First-principles data

MS1 predicts that AgCuHgGeS4 (#82) (in the AgCuHgSnS4 lattice) (remark: doubtful: the gap is so narrow that the bands may be crossed or inverted) has a calculated minimum direct band gap of 0.057 eV. DFT-PBEsol gives LuVO4 (#13) a calculated minimum direct band gap of 1.953 eV. In the lab, LuVO4 (I41/amd) shows a band gap of 3.87 eV (luminescence excitation spectra). DFT-HSE06 predicts that Ba2AlVO6 (#225) (in the Sr2AlVO6 lattice) has a calculated minimum direct band gap of 2.925 eV. PBE0 predicts that AlInSbBi (#25) (ε_biax = -1.6% in the (010) plane) (remark: doubtful: the run may have ended in a false, metastable or unconverged electronic or spin state) has a calculated minimum direct band gap of 0.341 eV.